PBEsol run on Ti₃S [R-3c] finished: average volume per atom = 17 Å3/atom
r2SCAN run on ordered Ga₁.₅Al₀.₅PBi [Amm2] finished: average volume per atom = 26 Å3/atom
PBEsol run on CaZn₅S₄Se₂ [P3m1] finished: average volume per atom = 22 Å3/atom
PBEsol run on Pb₃ZnS₄ [Amm2] finished: average volume per atom = 23 Å3/atom
r²SCAN+rVV10 run on Pb₃SnSe₂S₂ [C2/m] finished: average volume per atom = 27 Å3/atom
PET-OMAD-S (machine-learned potential) run on Li₂BeS₂ [Ibam] finished: average volume per atom = 14 Å3/atom
MACE-MPA-0 (machine-learned potential) run on Y₃Ni₂CuAl₃ [P-62m] finished: average volume per atom = 19 Å3/atom
PBEsol run on ordered Hf₀.₂₅Ti₀.₇₅Zn [I4/mmm] finished: average volume per atom = 16 Å3/atom
PBEsol run on Sc2TiIn3 [P4/mmm] finished: average volume per atom = 20 Å3/atom
SevenNet-l3i5 (machine-learned potential) run on Hf₂Mn₃Fe [R-3m], +1% uniaxial strain along [0001] finished: average volume per atom = 14 Å3/atom
PBEsol run on CdZn3Se2Te2 [Cm], +2.4% biaxial strain in the (001) plane finished: average volume per atom = 27 Å3/atom
r2SCAN run on Ca₄Nb₂O₉ [P6₃/m] finished: average volume per atom = 14 Å3/atom
LDA run on MgTiCuZn [F-43m] finished: average volume per atom = 14 Å3/atom
PBEsol run on CaBePH [P3m1] finished: average volume per atom = 13 Å3/atom
LDA run on In2AsSb [P-4m2] finished: average volume per atom = 30 Å3/atom
BEEF-vdW run on Ti₄PtCu [Cmmm] finished: average volume per atom = 16 Å3/atom
PET-OMat-S (machine-learned potential) run on PbSn₃Se₃S [Amm2] finished: average volume per atom = 28 Å3/atom
PET-MAD-S 1.6+D3(BJ) (machine-learned potential) run on ordered Cd₀.₃₇₅Hg₀.₂₅Zn₀.₃₇₅S [P3m1], at 4.5 GPa finished: average volume per atom = 22 Å3/atom
r2SCAN run on HfTiRh2As2 [P-4m2] finished: average volume per atom = 18 Å3/atom
MACE-MPA-0 (machine-learned potential) run on SmIr₂Sn₂ [I4/mmm] finished: average volume per atom = 22 Å3/atom
PBEsol run on ZnGaAsS [R3m] finished: average volume per atom = 21 Å3/atom
r2SCAN run on ordered Ga₂.₅Al₀.₅NP₂ [P3m1], +0.8% biaxial strain in the (11-20) plane finished: average volume per atom = 17 Å3/atom
r²SCAN+D3(BJ)-ATM run on RbScO₂ [P6₃/mmc], at 1.5 GPa finished: average volume per atom = 14 Å3/atom [observed: RbScO2 (P63/mmc) at ambient pressure: volume = 14.63 Å³/atom (diffraction)]
PBEsol run on Sr₂NbO₄ [I4/mmm], +2% uniaxial strain along [110] finished: average volume per atom = 14 Å3/atom